First-principles data

With r²SCAN, we obtain for CrBeC₂ (chromium beryllium carbide) (I4̄2d) a shear elastic modulus of 56 GPa and a Young's modulus E of 152 GPa. Calculations on NbFe₃Ba₃Si₂O₁₄ (P321) with Boltzmann equation in the hybrid HSE06 (remark: without scattering by spins) yield a HSE06 Boltzmann-transport lattice thermal conductivity anisotropy (highest/lowest direction) at 300 K of 1.60, a lattice thermal conductivity along the least conductive direction at 300 K (BTE, HSE06) of 1.81 W/(m·K) and an average lattice thermal conductivity at 300 K (HSE06) of 2.2 W/(m·K). Calculations on TlPbZrTaO6 (Aem2) with HSE06 yield an atomic volume of 13.9 A^3/atom. With r2SCAN+rVV10, we obtain for Ru₂HfSi (ruthenium hafnium silicide) (Fm3̄m) (temperature: 300) a max. principal κ_L (300 K, BTE, r2SCAN) of 16.99 W/(m·K), a lattice contribution to the thermal conductivity at 300 K (directional average, single isotope per element, r2SCAN + BTE) of 19.06 W/(m·K), a four-phonon scattering rate of heat-carrying phonons normalized to their total rate at 300 K (Boltzmann equation, r2SCAN functional) of 3.9 %, a phonon MFP at 50% of cumulative κ_L at 300 K from the Boltzmann transport equation with r2SCAN of 30.3 nm, a phononic thermal conductivity κ_ph parallel to the crystallographic a axis at 300 K from the BTE at the r2SCAN level of 16.99 W/(m·K) and a phonon thermal conductivity along b at 300 K from r²SCAN Boltzmann transport calculations of 16.99 W/(m·K). Calculations on Sn₃Mn₈Ca₄Na₄Sb₅ (Pmm2) with r²SCAN yield a shear elastic modulus of 26 GPa and a Young's modulus E of 65 GPa. When Ti4Hg3PbO12 (Im-3) is measured, the band gap is 2.12 eV (cubic A-site-ordered quadruple perovskite, powder, UV-Vis-NIR absorption). Calculations on A-site-ordered quadruple perovskite Ti₄Hg₃PbO₁₂ (Im3̄) with DD-RSH-CAM with spin-orbit coupling yield a calculated energy band gap of 3.30 eV. With r2SCAN+rVV10, we obtain for Cs₂SnTe₄ (cesium tin telluride) (Pnma) a shear elastic modulus of 10 GPa and a Young's modulus E of 25 GPa. With r²SCAN, we obtain for the (001) surface of Hf2NiPdGe2 (P-4m2) (no spin) a vacuum work function of 3.60 eV. Calculations on Ti₅Ta₃N₉ (titanium tantalum nitride) (P1) with r²SCAN yield an atomic volume of 10.2 A^3/atom. With r²SCAN, we obtain for TaTi₂MgLiC₂O₃ (P2₁/m) a density ρ of 6.31 g/cm3, a ΔE vs. competing phases of 51 meV per atom, a cohesive energy (E_coh) of 6.49 eV per atom and a N(E_F) of 0.14 per eV per atom. When TiS2 (hexagonal, P-3m1) is measured, the formation enthalpy is -407.1 kJ/mol, or -1.406 eV/atom (298 K). With r2SCAN+rVV10, we obtain for cubic TiS₂ (Fd3̄m) (ISPIN = 1) a ΔH_f of -1.50 eV per atom. Calculations on Tl₂In₁₀Sn₃Te₁₉ (thallium indium tin telluride) (C2) with HSE06 yield a calculated smallest valence-to-conduction band separation at the same k-point of 1.53 eV. With HSE06, we obtain for Pb₂Sb₂O₇ (Ima2) a calculated energy band gap of 3.19 eV. With r²SCAN, we obtain for Y₃BiN₂ (yttrium bismuth nitride) (P6₃/mmc) a calculated energy band gap of 0.00 eV. With r2SCAN, for the best-conducting or the mean polarisation, we obtain for Mg3Zr9C2N10 (P31m) (remark: above a zero of ε1 at 1.23 eV that is too damped to count) an energy of the first plasmon for the polarisation of highest conductivity or averaged over polarisations of 15.04 eV. Calculations on YBiHf₂O₇ (yttrium bismuth hafnium oxide) (Cc) with r²SCAN yield a net magnetization of 0.00 Bohr magnetons per atom. Calculations on CaNiCo₂O₆ (calcium nickel cobalt oxide) (P3̄1m) with r2SCAN+rVV10 yield a ΔH_f of -1.72 eV per atom. With r2SCAN with the gap of HSE06, with independent particles, we obtain for Zn₂Gd₅As₃O₅ (P3m1) (gap: HSE06, wavelength: 248, period: 100, width: 30, height: 150) an optical constant n of the film at a wavelength of 248 nm of 2.66 and a k_film(248 nm) of 1.68. With r2SCANh, we obtain for In4S3 (Cmc21) an atomic volume of 26.2 A^3/atom. With r²SCAN, we obtain for GaN (gallium nitride) (P4₂/mnm) (carriers: holes, per-atom: 0.05) a superconducting critical temperature T_c at a hole concentration of 0.05 per atom in r2SCAN of 0.0 K, an anisotropic T_c at a doping of 0.05 holes per atom (r2SCAN) of 0.0 K, an electron-phonon coupling strength calculated with r2SCAN at a hole concentration of 0.05 per atom of 0.17 and a r2SCAN logarithmically averaged phonon energy ħω_log at a doping of 0.05 holes per atom of 29.9 meV. Calculations on Ga₃SiO₆ (R3̄) with r²SCAN yield an atomic volume of 10.1 A^3/atom. Measurements on ZrSiO4 (I41/amd) find a thermal conductivity of 0.0401 W/(cm K) (zircon, single crystal, in the basal plane, 318.7 K, natural crystal with some impurity) and a thermal conductivity of 4.8 W/(m K) (zircon, along c, 298 K). Calculations on zircon-type ZrSiO₄ (temperature: 300) with Boltzmann equation in PET-MAD, on a structure that the potential relaxed and DFT didn't yield a wave-like tunneling fraction of κ_L at 300 K from the Boltzmann transport equation with a machine learning potential of 2.00 %, a 4ph share of the total scattering rate of heat-carrying phonons at 300 K (phonon BTE with an ML potential) of 4.0 %, a phonon mean free path at 50% cumulative lattice thermal conductivity at 300 K (BTE, machine-learning potential) of 49.7 nm, a κ_ph(300 K) along a from Boltzmann transport with a machine-learned force field of 20.23 W/(m·K), a MLIP-based phonon thermal conductivity in the b direction at 300 K from Boltzmann transport theory of 20.23 W/(m·K) and a c-axis lattice thermal conductivity at 300 K from the Boltzmann transport equation with a machine-learned potential of 29.70 W/(m·K). With r2SCAN, from the Fermi surface, we obtain for Li3Zn5Al3 (P3m1) an average plasma frequency of 6.16 eV. With HSE06, we obtain for Mg₁₃Se₇S₆ (P6₃) a calculated energy band gap of 3.96 eV. Calculations on Li2BiSbSe2S2 (R-3m) with r2SCAN+rVV10 yield an atomic volume of 22.0 A^3/atom. With r²SCAN, we obtain for the (113) surface of Ti2Co2SnSe (P-4m2) (no spin) a surface energy σ of 1.93 J/m^2. With Boltzmann equation in r2SCAN+rVV10, we obtain for In₂C₃Te₃ (P3m1) (temperature: 300) (remark: without scattering by electrons) an average κ_lat (r2SCAN+vdW, 300 K) of 66.5 W/(m·K), a lowest principal lattice thermal conductivity at 300 K from the phonon Boltzmann equation with r2SCAN force constants of 0.60 W/(m·K) and a κ_L anisotropy (max/min) at 300 K from the r²SCAN phonon BTE of 164.74. With r²SCAN, we obtain for ZnAgSiTe₃ (P2₁/c) a calculated energy band gap of 1.63 eV. With r²SCAN, we obtain for ScZr2 (Cmcm) a density ρ of 5.31 g/cm3, a ΔE vs. competing phases of 8 meV per atom, a cohesive energy (E_coh) of 5.14 eV per atom and a N(E_F) of 0.82 per eV per atom. With time-dependent r2SCAN, we obtain for MoRe₂B₆ (molybdenum rhenium boride) (R3̄m) an energy loss at the strongest EEL peak by time-dependent density functional theory of 26.8 eV. Calculations on Ta4C3 (P63/mmc) with PBEsol yield a B_0 of 299 GPa. Calculations on GeSi₂O₆ (P2₁2₁2₁) with r²SCAN yield an atomic volume of 15.2 A^3/atom.